Pt<sub>2</sub>HfGe [P6<sub>3</sub>/mmc, No. 194]
functional: r²SCAN
volume: 17.1 Å³ per atom

LaMgIrSi2 [P4/nmm]
functional: GGA-PBE
volume: 19.3 Å³ per atom

RbSb(BF<sub>4</sub>)F<sub>3</sub> [R3m, No. 160]
functional: GGA-PBE
volume: 20.5 Å³ per atom

La2FeCrO6 [P21/c]
functional: r²SCAN+U
volume: 12.0 Å³ per atom

VW<sub>4</sub>S<sub>8</sub>Cl<sub>2</sub> [P3m1, No. 156]
functional: r²SCAN+rVV10
volume: 18.4 Å³ per atom

CsAl(CN<sub>2</sub>)<sub>2</sub> [I-42d, No. 122]
functional: r²SCAN+rVV10
volume: 20.4 Å³ per atom

NH<sub>4</sub>P [P-1, No. 2]
functional: r²SCAN+D4
volume: 10.7 Å³ per atom

chalcopyrite BeSiN<sub>2</sub>
functional: HSE
volume: 8.3 Å³ per atom
measured: BeSiN2 (Pna21): volume 8.36 Å³/atom (diffraction)

Na2CoO3 [Cmc21]
functional: r²SCAN
volume: 14.0 Å³ per atom

FeWO<sub>4</sub> [Pc, No. 7]
functional: r²SCAN+U
volume: 12.6 Å³ per atom
measured: FeWO4 (P2/c): volume 11.66 Å³/atom (diffraction)

BPH3F5 [R3]
functional: r²SCAN+D4
volume: 10.7 Å³ per atom

orthorhombic Ca<sub>2</sub>Si
functional: r²SCAN
volume: 27.5 Å³ per atom

SiO<sub>2</sub> [C222<sub>1</sub>, No. 20]
functional: r²SCAN
volume: 14.9 Å³ per atom
measured: volume 15.08 Å³/atom (diffraction)

Cs<sub>2</sub>PoI<sub>6</sub> [Fm-3m, No. 225]
functional: r²SCAN+rVV10
volume: 45.5 Å³ per atom
measured: volume 45.52 Å³/atom (diffraction)

MgIrPdGa [F-43m, No. 216]
functional: GGA-PBE
volume: 14.8 Å³ per atom

NaPt3Cd4 [P4/mmm]
functional: r²SCAN
volume: 17.8 Å³ per atom

Ni3O3(OH) [C2/m]
functional: r²SCAN+U
volume: 9.0 Å³ per atom

ThCu<sub>2</sub>Ge<sub>2</sub> [I4/mmm, No. 139]
functional: r²SCAN
volume: 17.5 Å³ per atom

Cs<sub>2</sub>MnBr<sub>6</sub> [Fm-3m, No. 225]
functional: r²SCAN+U
volume: 34.7 Å³ per atom

Hf<sub>7</sub>Ge<sub>3</sub>O<sub>20</sub> [C2, No. 5]
functional: r²SCAN
volume: 10.8 Å³ per atom

SrPt4Sn2 [I4/mcm]
functional: GGA-PBE
volume: 20.9 Å³ per atom

Cs<sub>2</sub>KInSb<sub>2</sub> [Ibam, No. 72]
functional: GGA-PBE
volume: 45.0 Å³ per atom

Ag4MgSnTe4 [P4mm]
functional: HSEsol
volume: 24.3 Å³ per atom

PdIn<sub>3</sub> [Cmcm, No. 63]
functional: r²SCAN
volume: 22.9 Å³ per atom